r²SCAN run on fluorite-type SrCl2 in Fm-3m finished: c66 = 9.6 GPa
PBE0 run on Cs2AgBiCl6 double perovskite in Fm-3m, on the r2SCAN+rVV10 structure finished: computed energy gap = 3.4 eV; vs experiment: band gap = 2.77 eV (elpasolite (double perovskite), powder, indirect)
r²SCAN+rVV10 run on A-type lanthanum oxide finished: bulk modulus B = 125 GPa; vs experiment: bulk modulus = 102 GPa (powder, high-pressure X-ray diffraction)
G0W0 from r²SCAN run on zinc-blende beryllium selenide, based on the r2SCAN crystal structure finished: computed energy gap = 4.3 eV; vs experiment: band gap = 4.2 eV
HSE06 run on barium terbium niobium oxide (Ba2TbNbO6) in I4/m, no. 87 finished: heat of formation = -3.2 eV per atom
r²SCAN, Reuss's bound, as under hydrostatic pressure run on bismuthinite (bismuth sulfide) in Pnma, no. 62 finished: bulk modulus B = 24 GPa; vs experiment: bulk modulus = 36.6 GPa
BLYP run on TbMnO3 in Pnma (remark: 4f moments left out) finished: spin magnetic moment of Mn = 3.04 Bohr magnetons; vs experiment: ordered moment = 3.9 μB (single crystal, for Mn, 15 K, neutron diffraction)
BLYP run on Sr2Si5N8 in Pmn21 finished: computed energy gap = 3.2 eV; vs experiment: optical gap = 4.4 eV (approximate, reflection spectrum)
AM05 run on Ta3N5 in Cmcm finished: cell volume per atom = 13 Å^3/atom; vs experiment: volume = 12.73 Å³/atom (diffraction)
optB88-vdW run on antifluorite beryllium carbide finished: a-axis lattice constant = 4.323 Å; vs experiment: a = 4.34 Å (CaF2 type)
LDA run on potassium sodium tin selenide (K3NaSn3Se8) in P4/nbm, no. 125 finished: cell volume per atom = 28 Å^3/atom
PBE0 run on L21 Ru2TiGe finished: heat of formation = -1.0 eV per atom